Simulation summary

DFT-r2SCAN predicts that Ba2Rh2Zn (R-3m, No. 166) ((0001) biaxial strain, ε = -0.8%) (remark: doubtful: two programs disagree under PBEsol) has a strain energy of 1.794 meV atom⁻¹.
DFT-HSE06 gives AgInTeSe (I2_12_12_1, No. 24) a volume of 31.2 Å³ per atom.
DFT-r2SCAN predicts that LiSb3O4Cl2 (Amm2) (+3% biaxial strain in the (100) plane) (remark: without LO-TO splitting) has a highest phonon wavenumber at q = 0 (without LO–TO splitting) of 573 cm-1.
DFT-PBEsol gives Sn2GeSi2 (R-3m, No. 166) ((0001) biaxial strain, ε = -1.6%) a softest optical mode frequency at q = 0 (negative if unstable) of 28.37 cm-1.
r²SCAN+D3(BJ)-ATM predicts that In3Ga2As4Sb (R3m, No. 160) has a volume of 27.1 Å³ per atom.
PET-OMat-S (machine-learned potential) predicts that KBTiO4 (I-4, No. 82) has a softest optical mode frequency at q = 0 (negative if unstable) of 47.11 cm-1.
DFT-PBEsol gives Mg3RhAl3Si2 (P-62m, No. 189) a near-Fermi-level density of states (DOS, window half-width ≈ 0.2 eV) of 0.387 states/eV per atom.
HISS+SOC gives Ba2SrNBi (P4/mmm, No. 123) a volume of 32.0 Å³ per atom.
vdW-DF3-opt1 gives TiTaRuAl3 (Amm2, No. 38) a volume of 15.2 Å³ per atom.
DFT-r2SCAN predicts that Cd5SSe3Te (R3m, No. 160) (remark: without LO-TO splitting) has a highest phonon wavenumber at q = 0 (without LO–TO splitting) of 275 cm-1.
rVV10 predicts that SnBr3 (C2/m) (remark: without LO-TO splitting) has a highest phonon wavenumber at q = 0 (without LO–TO splitting) of 244 cm-1.
DFT (LDA) predicts that As5P3 (P1, No. 1) (remark: doubtful: it relaxed to a cell whose proportions differ from the given one's by over 8%) has a volume of 19.8 Å³ per atom.
PBEsol+DMFT predicts that Co2HfSi2 (I4/mmm, No. 139) ((100) biaxial strain, ε = -3%) has a maximum dynamically screened moment of a d shell in the paramagnetic state of 0.126 μ_B, a largest instantaneous d-shell magnetic moment of 1.334 μ_B and a quasiparticle mass enhancement factor m*/mb of 1.247.
DFT-HSE06 gives CaCuAsN (P4/nmm) a computed E_gap of 0.00 eV.
DFT-HSE06 predicts that Ba2Ta2O7 (Imma, No. 74) (+1.2% shear, axes [001] and [010]) has a computed E_gap of 4.54 eV.
DFT-r2SCAN predicts that YbMn2Sb2 (P-3m1) has a volume of 25.6 Å³ per atom. In experiments on it, the volume is 26.35 Å³/atom (diffraction).
DFT-HSE06 gives Na6AgAuO2 (P-6m2, No. 187) a ρ of 3.282 g cm⁻³, an average distance from each atom to its closest neighbor of 2.457 Å, an a of 6.705 Å, a c lattice constant of 6.171 Å and an avg. NN distance at the Na site (2 neighbors) of 2.230 Å.
DFT-r2SCAN predicts that L12 Fe3Pt (Pm-3m) (+1.5% biaxial strain in the (111) plane) has an a of 3.744 Å, a ρ of 11.49 g cm⁻³, an average distance from each atom to its closest neighbor of 2.606 Å, a minimum first-shell distance around Fe of 2.606 Å, a maximum distance from Fe to its first-shell neighbors of 2.688 Å and an out-of-plane strain normal to (111) of -3.138 %. When unstrained Fe3Pt (L12 cubic, Pm-3m) is measured, a = 3.75 Å (300 K).
HSE06+D3 predicts that Hf3SeS4Te (P1, No. 1) has a volume of 25.0 Å³ per atom.
HSE12s gives La3YO (Pm-3m) (at 0.5 GPa) a volume of 28.0 Å³ per atom.
rMS-RPBEl gives In6AsSb5 (Pmm2, No. 25) a volume of 34.7 Å³ per atom.
BLYP predicts that PtF3 (R-3c) (remark: without LO-TO splitting) has a highest phonon wavenumber at q = 0 (without LO–TO splitting) of 461 cm-1.
AM05 gives W3Zn2CdGe6 (Fmmm, No. 69) a near-Fermi-level density of states (DOS, window half-width ≈ 0.4 eV) of 0.618 states/eV per atom.
MVS predicts that RbO2Cl (Cmcm, No. 63) has a computed E_gap of 3.00 eV.